Ti3S3Se2Te in P3m1, #156 (constrained to the Hf3S3Se2Te lattice) was studied in rev-vdW-DF2, where its theoretical E_g equals 0.0 eV. C3H3N7O3 in P-1, #2 was studied in r²SCAN+D3(BJ), where its directionally averaged hole effective mass (harmonic mean) equals 3.968 m₀. Within r2SCAN, orthorhombic CrB (under +4.5% shear between [001] and [010]) is found to have an average distance from each atom to its closest neighbor of 1.939 Å, a minimum first-shell distance around B of 1.747 Å and a maximum distance from B to its first-shell neighbors of 1.796 Å. Within MACE-MPA-0+D3(BJ) (machine-learned potential), CO2 in Pbcn, #60 is found to have a relative energy E_rel (reference: Pa-3 structure) of 8.52 meV per atom. Hf2Ni4ZnGa in P-3m1, #164 (under uniaxial strain of +1.6% in the [1-100] direction) was studied in HSE06, where its average DOS within approximately ±0.2 eV of the Fermi level equals 0.485 states/eV per atom. Within r²SCAN+rVV10, In4Pd6SnPb in C2/m, #12 is found to have an enthalpy of formation of -0.5 eV per atom. Within PET-OMat-S (machine-learned potential), Ag2HgSiSe3Te in Cm, #8 (-1.5% (010) biaxial strain) is found to have a mean atomic volume of 28 Å3/atom. Within SCAN+rVV10, MnFeB8 in P2/m is found to have a net spin moment of 0.0 Bohr magnetons per atom. Within MACE-MPA-0 (machine-learned potential), ScPt5Sb in P4/mmm, #123 is found to have an enthalpy of formation of -0.8 eV per atom. Na3BiSe4 in Cmmm was studied in PBEsol, where its theoretical density equals 4.916 g/cm3, its average distance from each atom to its closest neighbor equals 2.916 Å, its lattice parameter a equals 9.528 Å, its b equals 11.85 Å, its unit-cell edge length c equals 3.554 Å and its first-shell ⟨d⟩ at the Na site equals 3.010 Å. Within HSE06+D3, C4H3RuO4P in Cc, #9 is found to have an average Ru-site bond length (4 nearest neighbors) of 1.916 Å. Within PET-OMat-S (machine-learned potential), Zr4WMn5 in P4/mmm, #123 is found to have a mean atomic volume of 16 Å3/atom. Within HSE06, Cs2MgMnAg2S4 in C222, #21 is found to have a theoretical E_g of 3.1 eV. Within r2SCAN, Nb6GaCo in Pm-3, #200 is found to have an average DOS within approximately ±0.2 eV of the Fermi level of 0.934 states/eV per atom, an electron spin polarization in an energy window around E_F of 32.12 % and a largest on-site spin moment of 1.385 Bohr magnetons. TiSnSe4O12 in P-1 was studied in PBEsol, where its conduction-band effective mass equals 2.26 m₀. Within LDA, ordered Cs0.5K0.5PbAs in P3m1, #156 (remark: doubtful: it includes the strain energy of another functional's geometry) is found to have an enthalpy of formation of -0.3 eV per atom. Within DD-RSH-CAM, SnZnSSe in P3m1, #156 (+1% (0001) biaxial strain) is found to have a theoretical smallest valence-to-conduction band gap at the same k-point of 1.649 eV. laitakarite (Bi4Se3) (-2% (10-10) biaxial strain) was studied in GFN1-xTB (tight binding), where its E_strain equals 5.557 meV per atom and its average in-plane stress (tensile positive) equals -1.579 GPa. Measurements on TiB (Pnma) find a volume of 10.67 Å³/atom (diffraction). TiB in Pnma, #62 was studied in r²SCAN+rVV10, where its mean atomic volume equals 11 Å3/atom. MnNiZn6 in Fm-3m, #225 was studied in MACE-MPA-0 (machine-learned potential) (remark: not the ground state), where its enthalpy of formation equals -0.1 eV per atom. Within HSE06, Al4NPAs2 in P3m1 is found to have a theoretical smallest valence-to-conduction band gap at the same k-point of 0.530 eV. Within MACE-MPA-0 (machine-learned potential), Pb3SrTa2O9 in P-3m1 is found to have an enthalpy of formation of -2.3 eV per atom. Within rVV10, C6H6IP in P2_1/m, #11 (under an applied pressure of 2 GPa) is found to have a conduction-band effective mass of 1.03 m₀. In2Ga5P5Sb2 in R3m, #160 (under an applied pressure of 0.5 GPa) was studied in HSE06, where its theoretical smallest valence-to-conduction band gap at the same k-point equals 0.386 eV. Hf3AlN2 in Immm, #71 was studied in PET-OMAD-S (machine-learned potential), where its mean atomic volume equals 14 Å3/atom. Within r2SCAN, CuV2O6 in P-1, #2 (+2% [001] uniaxial strain, lateral dimensions fixed) is found to have a net spin moment of 0.1 Bohr magnetons per atom. Within HSE12, Fe2Pt5Zn in I4/mmm (spins alternating (100) planes) is found to have a net spin moment of 0.0 Bohr magnetons per atom. Within r2SCAN, ordered Ca3Mo0.5W0.5O6 in R-3, #148 (under uniaxial strain of +1% in the [11-20] direction) is found to have a unit-cell edge length c of 10.96 Å, a theoretical density of 4.221 g/cm3, an average distance from each atom to its closest neighbor of 2.045 Å, a minimum first-shell distance around W of 1.932 Å, a maximum distance from W to its first-shell neighbors of 1.935 Å and an average transverse strain of -0.311 %. Experiment gives N2 (solid) a refractive index of 1.22 (4 K). N in Immm, #71 was studied in rev-vdW-DF2, where its energy at which optical absorption first reaches 10 per micrometre equals 7.818 eV, its reflectance at 589 nm equals 3.153 %, its RI at 589 nm equals 1.432, its imaginary part of the refractive index at 589 nm equals 0.000, its RI at 193 nm equals 1.625 and its imaginary part of the refractive index at 193 nm equals 0.000. As measured, RuSe2 (Pa-3) has a band gap of 0.76 eV (single crystal, optical absorption). Within HSE06, RuSe2 in P6_3/mmc, #194 is found to have a theoretical E_g of 0.0 eV. Within r2SCAN, ordered Zn1.5Cd0.5GaNO2 in P1, #1 (under uniaxial strain of +1.5% in the [100] direction) is found to have a mean atomic volume of 12 Å3/atom. Within PET-MAD-S 1.6+D3(BJ) (machine-learned potential), C9H8INO2S in P-1, #2 (under an applied pressure of 1.5 GPa) is found to have a lowest zone-center optical phonon frequency (negative if imaginary) of 47.32 cm^-1.